{"formula": "YIn2", "sg": "P4/nmm", "xc": "SevenNet-0 (machine-learned potential)", "volume per atom [Å³ per atom]": 27}
{"formula": "K2SbNbO6", "sg": "Pmm2", "case": "-1% biaxial strain in the (100) plane", "xc": "PBEsol", "remark": "doubtful", "harmonic average of the effective mass of holes over crystal directions [m0]": 1.164}
{"formula": "scheelite strontium tungstate", "sg": "I4_1/a", "case": "-4.5% equibiaxial strain in (001), other strain components zero", "xc": "PET-OMAD-S (machine-learned potential)", "E_strain [meV/atom]": 38.85, "average in-plane stress (tensile positive) [GPa]": -10.90}
{"formula": "Pb2ZrNbO6", "sg": "I4mm", "xc": "MACE-MPA-0 (machine-learned potential)", "polycrystalline shear modulus in the Voigt-Reuss-Hill approximation [GPa]": 27.89, "isotropic Young's modulus in the Voigt–Reuss–Hill (VRH) scheme [GPa]": 76.85, "elastic modulus C11 [GPa]": 172.0, "elastic modulus C12 [GPa]": 96.49, "elastic modulus C13 [GPa]": 80.63, "elastic modulus C33 [GPa]": 114.7}
{"formula": "SnGeS2", "sg": "Pmn2_1", "xc": "rev-vdW-DF2", "unit-cell parameter a [angstrom]": 3.851, "cell length b [angstrom]": 10.89, "cell length c [angstrom]": 4.324, "crystal density [g/cm^3]": 4.677, "nearest-neighbor distance averaged over all atoms [angstrom]": 2.556}
{"formula": "Ru5Ni", "sg": "P-3m1", "xc": "PBE", "density of electronic states g(E) within roughly 0.4 eV on either side of the Fermi level [states/eV per atom]": 1.028}
{"formula": "FeCo3", "sg": "Pmm2", "case": "-3% biaxial strain parallel to (010)", "xc": "PBE", "magnetic moment [μB per atom]": 1.8}
{"formula": "Li2O (lithia)", "sg": "Pn-3m", "xc": "PBE", "remark": "without LO-TO splitting", "highest Γ-point phonon frequency [cm^-1]": 724, "measured": "Li2O (antifluorite, Fm-3m): highest zone-centre phonon 520 cm⁻¹ (powder, Raman spectroscopy)"}
{"formula": "SrBaRhO4", "sg": "I4mm", "case": "-1.2% biaxial strain parallel to (001)", "xc": "PET-OMat-S (machine-learned potential)", "volume per atom [Å³ per atom]": 15}
{"formula": "In3AlO6", "sg": "R3", "case": "+1% biaxial strain parallel to (11-20)", "xc": "MACE-MPA-0 (machine-learned potential)", "volume per atom [Å³ per atom]": 12}
{"formula": "hexagonal boron nitride", "case": "[11-20] axis strained uniaxially by -1.2%", "xc": "GFN1-xTB (tight binding)", "volume per atom [Å³ per atom]": 9, "measured": "unstrained BN (P63/mmc): volume 9.04 Å³/atom (diffraction)"}
{"formula": "BeZnS2", "sg": "R3m", "case": "+3% biaxial strain in the (0001) plane, other dimensions held", "xc": "PBE+U", "CBM effective mass [m0]": 0.23}